Computed values

TiHfSSe3 (P3m1), at 1.5 GPa / r2SCAN+rVV10 / density of states within about 0.2 eV of the Fermi energy 0.108 states/eV per atom
zinc-blende SrO / r2SCAN / atomic volume 21.8 Å³ per atom [experimental value: SrO (Fm-3m): volume 14.99 Å³/atom (diffraction)]
chalcopyrite-type CuPN2, -1.6% biaxial strain in the (110) plane / PET-OMat-S+D3(BJ) (machine-learned potential) / atomic volume 9.3 Å³ per atom
ZrCuInAl (Pmmm, No. 47) / HSE12s / atomic volume 18.0 Å³ per atom
AlB2-type MnB2 (P6/mmm), +2.25% shear strain between [0001] and [11-20] / OFR2 / magnetization M 0.00 μB/atom [experimental value: unstrained MnB2 (AlB2 type, P6/mmm): saturation moment per atom 0.0833 μB (bulk magnetic measurements)]
K2HgSiSe4 (I-42m, No. 121), +1.2% uniaxial strain along [001] / PBEsol / static k value 11.3
In2Al5P7 (R3m, No. 160) / PET-MAD-S 1.6 (machine-learned potential) / bulk modulus B0 75 GPa
LaNiGe2Si (I4mm, No. 107) / PBEsol / lowest Γ-point phonon frequency excluding acoustic modes (imaginary reported as negative) 114.7 cm⁻¹ / phonon-limited basal-plane resistivity at 300 K 9.423 μΩ·cm / phonon contribution to the c-axis resistivity at 300 K 33.80 μΩ·cm / EPC constant λ 0.233 / 300 K electron mean free path 15.62 nm